* La4Sb3 (I-43d), Pb substituting for Sb, 8.33% Pb: GGA-PBEsol lattice constant a 9.586 Å, mean distance from the doped site to its 8 nearest neighbours 3.350 Å, change in volume per atom 0.575 %
* SiC3 (P-4m2): GGA-PBEsol (remark: doubtful: the cell and its end members may not have kept one structure) energy of mixing from C and Si in the Fd-3m structure 424.0 meV/atom
* GaAlPSb (Pmm2), neutral Sb-on-Ga antisite, 32-atom cell: GGA-PBEsol mean outward shift of the defect site's first shell of neighbours 0.235 Å, largest shift of a host atom 0.444 Å
* w-BN, +1.5% biaxial strain in the (0001) plane: HSE06 hybrid DFT calculated widest gap near the Fermi level 6.699 eV, calculated gap between filled and empty levels 6.699 eV [observed: unstrained BN (phase not stated): band gap 5.9 eV (298 K)]
* Ga5PAs4 (R3m), (11-20) surface, 4.0 Å film: GGA-PBEsol mean distance to the nearest neighbour 2.369 Å, distance between the film's outermost nuclei 2.561 Å, shortest distance between two atoms 2.288 Å
* LaRhGe3 (I4mm), gallium substituting for germanium (GaGe) (4-fold site), 1 of 15 replaced: PET-MAD-S 1.6 (machine-learned potential) substitution energy -0.19 eV
* 2H beta-GaSe: HSE06@PBE calculated smallest direct gap 1.599 eV [observed: smallest direct gap 1.97 eV (powder, diffuse reflectance)]
* IrCoGeSi (P2_1): GGA-PBE lattice constant a 4.643 Å, lattice constant b 4.767 Å, lattice constant c 4.793 Å, density 11.02 g/cm³, mean distance to the nearest neighbour 2.355 Å, β of the conventional cell 91.25 °
* RbK2AgCr2O8 (P-3m1): MACE-MPA-0 (machine-learned potential) elastic constant C11 39.12 GPa, elastic constant C12 25.73 GPa, elastic constant C13 18.79 GPa, elastic constant C33 57.96 GPa, elastic constant C44 -8.04 GPa, highest zone-centre vibration of the computed cell 937.1 cm⁻¹
* InGaAsSb (R3m), (11-20) face, film 6.4 angstroms in thickness: RPBE ionization potential 4.54 eV
* InSe (R3m), two-dimensional (2D) nanosheet, 2L: HSE06@PBE electron affinity 4.34 eV [observed: InSe (layered, R3m): electron affinity 4.45 eV (few layers)]
* ZrTiO4 (P2/c), (001) surface, 12.7 Å film: PBE+U electron affinity 3.54 eV
* In2AlNAs2 (Imm2), (100) face, film 5.8 angstroms in thickness: GGA-PBE (remark: doubtful: the gap is so narrow that the bands may be crossed or inverted) calculated smallest direct gap 0.144 eV
* GaAlO3, two-dimensional (2D) nanosheet: r2SCAN+rVV10 (remark: doubtful) electron affinity 6.95 eV
* WGeSi (I4mm), (110) surface, 13.8 Å film: GGA-PBE work function 4.33 eV
* rock-salt RbH (Fm-3m), (110) surface, 12.6 Å film: r2SCAN meta-GGA ionization potential 3.31 eV
* HfGeO4 (Cmmm), Ga substituting for Ge, under -0.8% of biaxial strain in the (010) plane (on the ordered crystal's own axes), 1 in 4: GGA-PBEsol lattice constant a 6.447 Å, lattice constant b 6.650 Å, lattice constant c 3.019 Å, mean distance from the doped site to its 6 nearest neighbours 1.994 Å, change in volume per atom 0.260 %
* YScIn2N4 (R-3m), (11-20) face, film 6.7 angstroms in thickness: GGA-PBEsol mean distance to the nearest neighbour 2.166 Å, distance between the film's outermost nuclei 5.125 Å, shortest distance between two atoms 2.065 Å
* ScBiSb2Te6 (Cm), two-dimensional (2D) nanosheet, 2L: rVV10 (remark: doubtful) electron affinity 5.16 eV
* low quartz (SiO2), nitrogen substituting for oxygen (NO), 1 of 18 replaced: optB86b-vdW (remark: doubtful: it includes the strain energy of another functional's geometry) substitution energy 5.31 eV
* RhPtO4 (Cmmm): GGA-PBEsol volume 10.5 Å³ per atom
* Co (Fm-3m): revPBE net magnetic moment 1.65 μB per atom [observed: saturation moment per atom 1.7 μB (close-packed cubic)]
* Cs3Mg3Br7Cl2 (C2/m): GGA-PBEsol formation energy -1.85 eV per atom
* TaMoN2 (P-3m1): r2SCAN meta-GGA density of states within about 0.4 eV of the Fermi level 0.406 states/eV per atom
* Hf2ZrSeS5, neutral hafnium antisite on the zirconium site (HfZr) in a sheet, 36-atom host supercell: HSE03 electron affinity 5.04 eV
* B1 PbS, (110) face, film 8.3 angstroms in thickness: GGA-PBE (remark: doubtful: it includes the strain energy of another functional's geometry) surface energy 0.34 J/m²
* NiAs-type MgTe (P63/mmc), neutral Te interstitial, 48-atom cell, Mg-rich: GGA-PBEsol formation energy 3.94 eV
* Cr3Si-type Mo3Al: GGA-PBEsol lattice constant a 4.923 Å, density 8.766 g/cm³, mean distance to the nearest neighbour 2.534 Å, mean distance from Al to its 12 nearest neighbours 2.752 Å [observed: a = 4.95 Å (A15), density 8.2 g/cm³]
* ordered Hf0.5Zr0.5S2, two-dimensional (2D) nanosheet: BLYP electron affinity 4.98 eV
* ordered Mg0.375Zn0.625O (P3m1), lanthanum substituting for magnesium (LaMg) (site 1 of 3), 1 of 9 replaced: vdW-DF-cx (remark: doubtful) calculated widest gap near the Fermi level 1.150 eV
* ZrSnS4 (P3m1), antimony substituting for sulfur (SbS) (site 3 of 4), x_Sb = 6.25%: PBE+D3(BJ) lattice constant a 3.649 Å, lattice constant c 11.73 Å, mean distance from the doped site to its 3 nearest neighbours 2.995 Å, change in volume per atom 0.835 %
* InAs: GGA-PBEsol lattice constant a 6.088 Å [observed: a = 6.058 Å (sphalerite, 298 K)]